Calculated properties

BaRuB (P4/nmm, no. 129)
functional: LDA
ρ_calc: 5.60 g/cm3
ΔE vs. competing phases: 22 meV/atom
D(EF): 1.06 per eV per atom

tetragonal rutile vanadium(IV) oxide
functional: r²SCAN
cell volume per atom: 10 Å^3/atom
experimental value: volume 9.77 Å³/atom (diffraction)

Fe5Al6 (Immm, no. 71)
functional: r2SCAN+rVV10
total magnetic moment per atom: 0.0 μB/atom

La2Rh2Sn (C2/c, no. 15)
functional: r²SCAN
total magnetic moment per atom: 0.0 μB/atom

La4In4O11 (P1, no. 1)
functional: r²SCAN
cell volume per atom: 15 Å^3/atom

Y2GaP(010) (Cmcm, no. 63)
functional: r²SCAN
surface formation energy: 0.9 J m-2

cadmium hafnate (CdHfO3) (R-3, no. 148)
functional: r²SCAN
shear modulus G: 51 GPa
Young's modulus E: 138 GPa

Ga2Al2GeO8 (C2/m, no. 12)
functional: Boltzmann equation in r2SCAN
wave-like tunneling fraction of the lattice thermal conductivity at room temperature from the Boltzmann transport equation with r2SCAN: 1.51 %
lattice thermal conductivity anisotropy ratio κ_max/κ_min at room temperature (BTE, r2SCAN): 2.62
lattice thermal conductivity along the least conductive direction at room temperature (BTE, r2SCAN): 13.44 W/(m K)
mean ratio of phonon line width to phonon frequency at room temperature (DFT-BTE, r2SCAN): 0.99 %
r²SCAN-calculated mean κph at room temperature: 22.3 W/(m K)

ordered Ga0.875Al0.125P (F-43m, no. 216)
functional: HSE06
calculated E_gap: 2.3 eV

BaPdCd2(041) (Cmcm, no. 63)
functional: r²SCAN
surface formation energy: 0.7 J m-2

Sr5ZrTi4O15 (R-3m, no. 166)
functional: r2SCAN+rVV10
total magnetic moment per atom: 0.0 μB/atom

ZrMnSi2 (Immm, no. 71)
functional: r2SCAN+DMFT at 600 K with a fixed double counting
relative change in ρ at one-tenth of the assumed scattering rate: 24 %
paramagnetic-state power factor at 600 K from dynamical mean-field theory: 0.0 μW/(cm K²)
electronic contribution to the thermal conductivity of the paramagnetic phase at 600 K (DMFT): 9.6 W/(m K)